Simulation summary

- KNaPdF6 (space group P4/nmm, #129): DFT-r2SCAN ΔH_f -2.27 eV atom⁻¹
- CdPbBi2 (space group P-6m2, #187): DFT-PBEsol ΔH_f 0.11 eV atom⁻¹
- Ba2TaMoO6 (space group Fm-3m): DFT-r2SCAN ΔH_f -2.99 eV atom⁻¹
- LiSr2AlO4 (space group Cmc21): DFT-PBE ΔH_f -2.66 eV atom⁻¹
- EuRhSi (space group P4/nmm, #129): DFT-r2SCAN ΔH_f -0.92 eV atom⁻¹
- Al2(HPO4)(H2PO4)(PO4) (space group P1, #1): DFT-r2SCAN ΔH_f -2.35 eV atom⁻¹
- Nb7Rh (space group Pm-3, #200): DFT-PBE ΔH_f -0.09 eV atom⁻¹
- La2CuNiO6 (space group P21/c, #14): DFT-r2SCAN ΔH_f -2.38 eV atom⁻¹
- K3AuSe2 (space group R-3c, #167): DFT-HSE06 ΔH_f -1.07 eV atom⁻¹
- ScOs (space group Pm-3m, #221): DFT-r2SCAN ΔH_f -0.35 eV atom⁻¹
- NbO2 (space group P21/c): r2SCAN+D4 ΔH_f -2.83 eV atom⁻¹; vs measured: NbO2 (I41/a): formation enthalpy = -795.7 kJ/mol (298 K)
- Ba4HgZnP4 (space group Cm, #8): r2SCAN+rVV10 ΔH_f -1.04 eV atom⁻¹
- TaSiCl8 (space group Pm, #6): r2SCAN+rVV10 ΔH_f -1.55 eV atom⁻¹
- lanthanum triiodide (space group I4/m, #87): DFT-r2SCAN ΔH_f -1.75 eV atom⁻¹; vs measured: LaI3 (Cmcm): formation enthalpy = -664 kJ/mol (298 K)
- IrGe (space group Cmc21, #36): DFT-r2SCAN ΔH_f -0.28 eV atom⁻¹; vs measured: IrGe (Pnma): formation enthalpy = -66.2 kJ/mol (by direct synthesis calorimetry)
- trilithium niobate (space group P63mc, #186): DFT-PBEsol ΔH_f -2.45 eV atom⁻¹
- VIrSi (space group Pnma, #62): DFT-r2SCAN ΔH_f -0.80 eV atom⁻¹
- AgNiAsO4 (space group R-3, #148): r2SCAN+U ΔH_f -1.16 eV atom⁻¹
- Ca2PtZn (space group Pmn21, #31): DFT-r2SCAN ΔH_f -0.70 eV atom⁻¹
- SrP2 (space group P21/c, #14): DFT-r2SCAN ΔH_f -0.95 eV atom⁻¹
- Cr3Ni (space group Pm-3m), no spin: DFT-r2SCAN ΔH_f 0.38 eV atom⁻¹
- ZrTiNi (space group Cmcm, #63): DFT-r2SCAN ΔH_f -0.30 eV atom⁻¹
- CsKBe2V2O8 (space group P-3m1): r2SCAN+rVV10 ΔH_f -2.69 eV atom⁻¹
- K5Mo3Re8O31 (space group Amm2, #38): DFT-r2SCAN ΔH_f -1.93 eV atom⁻¹
- ScNiBe2 (space group C2/m, #12): DFT-PBE ΔH_f -0.34 eV atom⁻¹
- Cs2ZrSe3 (space group Cmcm, #63): DFT-r2SCAN ΔH_f -1.64 eV atom⁻¹
- La2Ga2Br (space group R-3m, #166): DFT-PBE ΔH_f -1.04 eV atom⁻¹
- UIrGe (space group Pnma): DFT-PBE ΔH_f -0.58 eV atom⁻¹
- Cs5GdO4 (space group R3, #146): DFT-PBE ΔH_f -1.62 eV atom⁻¹
- Cs5MnSe4 (space group I-4, #82): DFT-PBE ΔH_f -0.93 eV atom⁻¹
- KCuBr3 (space group P21/c, #14): r2SCAN+rVV10 ΔH_f -1.05 eV atom⁻¹
- germanium(IV) sulfide (space group P42/nmc, #137): r2SCAN+rVV10 ΔH_f -0.37 eV atom⁻¹; vs measured: GeS2 (P21/c): formation enthalpy = -125 kJ/mol, or -0.431 eV per atom (at 298 K, by fluorine bomb calorimetry)